Computed values

formula & space group & functional & result & lab value \\
\hline
alpha-AgSbS₂ & #15 & HSE06 & calculated minimum direct band gap 2.28 eV & band gap 1.7 eV (miargyrite) \\
B₃O₄F & #4 & r2SCAN & calculated minimum direct band gap 9.40 eV & - \\
AgPaSe₃ & #63 & HSE06 & calculated minimum direct band gap 0.74 eV & - \\
B₂H₅Cl & #4 & HSE06 & calculated minimum direct band gap 6.64 eV & - \\
Sr₂LuTaO₆ & #11 & HSE06 & calculated minimum direct band gap 4.56 eV & - \\
Li₃Mn₄O₇ & #146 & r2SCAN+U & calculated minimum direct band gap 0.60 eV & - \\
ZrTiO₄ & #12 & HSE06 & calculated minimum direct band gap 5.09 eV; crystal density 4.26 g/cm³ & ZrTiO4 (alloy, Pbcn): band gap 3.65 eV (diffuse reflectance at room temperature); ZrTiO4 (orthorhombic, Pbcn): density 5.06 g/cm³ \\
ZnBe₂N₂ & #8 & r2SCANh & calculated minimum direct band gap 3.94 eV; crystal density 4.51 g/cm³ & - \\
RbCrMo₂O₈ & #164 & HSE06 & calculated minimum direct band gap 4.30 eV & - \\
KBaCeBiO₆ & #216 & HSE06 & calculated minimum direct band gap 3.50 eV & - \\
CdCN2 & R-3m & HSE06 & calculated minimum direct band gap 3.75 eV & - \\
Cs₂CrH₅ & #123 & r2SCAN & calculated minimum direct band gap 2.59 eV & - \\
TlCoF₆ & #225 & r2SCAN+U & calculated minimum direct band gap 2.28 eV & - \\
ZrSnSe₃ & #148 & HSE06+D3 & calculated minimum direct band gap 1.03 eV; crystal density 5.61 g/cm³ & ZrSnSe3 (orthorhombic needle-like phase, Pnma): band gap 1.07 eV (powder, diffuse reflectance) \\
BAsS₃ & #198 & HSE06 & calculated minimum direct band gap 3.35 eV & - \\
Cs₂Al₂Sb₂O₇ & #164 & HSE06 & calculated minimum direct band gap 4.66 eV & - \\